First-principles data

| Formula | Space group | Case | Functional | Remark | Result | lab value |
|---|---|---|---|---|---|---|
| Hf$_{4}$CN$_{3}$ | Cmmm | - | HSE06 | doubtful: it includes the strain energy of another functional's geometry | formation energy per atom -1.75 eV/atom | - |
| Ru3Ga | I4/mmm | - | r²SCAN | - | density of states within about 0.2 eV of the Fermi energy 1.106 states/eV per atom; avg. Fermi velocity v$_{F}$ 3.713 10⁵ m/s | - |
| Ni2AgAl3 | Cmmm | - | r²SCAN+rVV10 | - | formation energy per atom -0.39 eV/atom | - |
| CdZnAlIn$_{3}$O$_{8}$ | R3m | - | SevenNet-l3i5 (machine-learned potential) | doubtful: the cell and its end members may not have kept one structure | ΔH$_{mix}$ relative to CdZnIn$_{4}$O$_{8}$ (R3m) and CdZnAl$_{4}$O$_{8}$ (R3m) 59.76 meV per atom | - |
| CaMn$_{3}$O$_{6}$ | R3 | - | r²SCAN | without LO-TO splitting | highest phonon wavenumber at q = 0 (without LO–TO splitting) 670 cm^-1 | - |
| MgO | R$\bar{3}$m | - | HSE06 | - | calculated band gap E$_{g}$ 5.82 eV | MgO (phase not stated): band gap 7.8 eV (bulk value, approximate) |
| BaTaNbF6 | P312 | - | PBEsol | - | speed of sound (shear waves, polycrystal) 2.482 km s⁻¹; elastic-constant Debye temperature T$_{D}$ 337.1 K | - |
| PtLi$_{2}$In | P4/mmm | - | PBEsol | - | elastic-constant Debye temperature T$_{D}$ 255.9 K | - |
| Hf$_{2}$V$_{3}$Co | R$\bar{3}$m | - | r²SCAN | - | density of states within about 0.2 eV of the Fermi energy 0.639 states/eV per atom; direction-averaged Drude plasma frequency 2.736 eV; ab-plane unscreened plasma frequency 2.601 eV; Drude ħω_p (c-axis component) 2.989 eV; ⟨ρλ⟩ (orientational average) 22.01 10⁻¹⁶ Ω m²; in-plane ρ$_{0}$ × λ (⊥ c) 25.45 10⁻¹⁶ Ω m² | - |
| TiIn | P2$_{1}$/m | - | PBEsol | doubtful: it relaxed to a cell whose proportions differ from the given one's by over 8% | density of states within about 0.2 eV of the Fermi energy 1.093 states/eV per atom; avg. Fermi velocity v$_{F}$ 2.313 10⁵ m/s; direction-averaged Drude plasma frequency 3.419 eV; ⟨ρλ⟩ (orientational average) 13.01 10⁻¹⁶ Ω m² | - |
| Ag$_{2}$Au$_{3}$Sn | P1 | - | r²SCAN | - | crystal density 13.99 g/cm3; nearest-neighbor distance averaged over all atoms 2.905 Å; cell parameter a 5.082 Å; b-axis length 5.096 Å; c 5.652 Å; mean Au–neighbor distance (12 nearest neighbors) 2.958 Å | - |
| MgCdHg$_{2}$Te$_{4}$ | Cm | - | LDA | - | formation energy per atom -0.36 eV/atom | - |
| CdGa$_{2}$HfO$_{6}$ | P$\bar{3}$m1 | - | rVV10 | - | bulk modulus B 162 GPa | - |
| Na$_{2}$GeMoN$_{4}$ | I$\bar{4}$ | +1.6% uniaxial strain along [001], other dimensions held | r²SCAN | - | static ε$_{r}$ 12.7 | - |
| TiZrTaS$_{6}$ | P3m1 | - | r²SCAN+D3(BJ) | - | formation energy per atom -1.54 eV/atom | - |
| PtAlO$_{4}$ | Cmmm | - | HSE06 | doubtful: it includes the strain energy of another functional's geometry | formation energy per atom -1.41 eV/atom | - |
| Sc$_{2}$Cu$_{3}$Ga | R$\bar{3}$m | - | PBEsol+SOC | - | density of states within about 0.2 eV of the Fermi energy 0.702 states/eV per atom | - |
| MgNi$_{2}$P$_{2}$ | I4/mmm | - | r²SCAN | - | density of states within about 0.2 eV of the Fermi energy 0.406 states/eV per atom; direction-averaged Drude plasma frequency 5.068 eV; ab-plane unscreened plasma frequency 4.691 eV; Drude ħω_p (c-axis component) 5.749 eV; ⟨ρλ⟩ (orientational average) 11.03 10⁻¹⁶ Ω m²; in-plane ρ$_{0}$ × λ (⊥ c) 12.98 10⁻¹⁶ Ω m² | - |
| ZnS | P3m1 | +2% biaxial strain in the (11-20) plane, other dimensions held | PBEsol | - | energy relative to the unstrained structure 8.476 meV per atom; mean in-plane stress σ$_{∥}$ (positive = tensile) 3.391 GPa | - |
| NbCu$_{2}$ | I4/mmm | - | r²SCAN | - | density of states within about 0.2 eV of the Fermi energy 0.698 states/eV per atom; avg. Fermi velocity v$_{F}$ 5.874 10⁵ m/s | - |
| Rh2ZnMg | P4/mmm | - | AM05 | - | min. optical phonon freq. at Γ (imag. as negative) 141.9 cm^-1 | - |
| ZrRh$_{2}$Cu | P4/mmm | - | HSE06 | - | elastic-constant Debye temperature T$_{D}$ 400.9 K | - |
| Sc$_{2}$SbSe | R$\bar{3}$m | - | HSE06 | - | density of states within about 0.2 eV of the Fermi energy 0.385 states/eV per atom; avg. Fermi velocity v$_{F}$ 6.046 10⁵ m/s | - |
| KB$_{2}$SbO$_{6}$ | R$\bar{3}$ | - | r²SCAN | - | min. optical phonon freq. at Γ (imag. as negative) 120.7 cm^-1; mean clamped-ion dielectric constant 2.759; directionally averaged long-wavelength refractive index 1.661; extraordinary minus ordinary refractive index -0.184 | - |
| Zr$_{2}$Rh$_{2}$AsP | P$\bar{4}$m2 | - | r²SCAN | - | calculated band gap E$_{g}$ 1.48 eV | - |
| SrCaO2 | P4/nmm | 2 + 2 superlattice | r²SCAN | - | orientation-averaged phonon thermal conductivity at room temperature 7.957 W m⁻¹ K⁻¹; κ$_{L}$ (⊥ c, 300 K) 8.531 W m⁻¹ K⁻¹; κ$_{ph}$ ∥ c at room temperature 6.811 W m⁻¹ K⁻¹; Tr(κ$_{L}$)/3 at room temperature with zero isotopic mass variance 7.994 W m⁻¹ K⁻¹ | - |
| LaIrP | I4$_{1}$md | - | r²SCAN | - | atomic volume 20.6 Å3/atom | - |
| BaSr2CaS4 | P2/m | - | PBEsol | - | m$_{h}$* (harmonic average over directions) 0.574 m0; G$_{H}$ 32.58 GPa; polycrystalline Young's modulus (Hill) 81.05 GPa; Poisson's ratio (Voigt–Reuss–Hill average) 0.244; polycrystalline P-wave velocity 5.093 km s⁻¹ | - |
| In$_{4}$Ga$_{3}$P$_{3}$As$_{4}$ | R3m | +1.5% uniaxial strain along [0001] | PBEsol | without LO-TO splitting | highest phonon wavenumber at q = 0 (without LO–TO splitting) 346 cm^-1 | - |
| Sr$_{2}$MnZnO$_{2}$Se$_{2}$ | Cm | - | r²SCAN+rVV10 | doubtful: it includes the strain energy of another functional's geometry | formation energy per atom -2.07 eV/atom | - |
| CuAl | Cmme | - | PET-OMAD-S (machine-learned potential) | - | atomic volume 13.2 Å3/atom | CuAl (C2/m): volume 14.03 Å³/atom (diffraction) |
| NiTi | P2$_{1}$/m | -2% uniaxial strain along [100] | r²SCAN | - | density of states within about 0.2 eV of the Fermi energy 0.497 states/eV per atom; avg. Fermi velocity v$_{F}$ 2.586 10⁵ m/s; energy relative to the unstrained structure 2.467 meV per atom; uniaxial normal stress (compression negative) -2.742 GPa | - |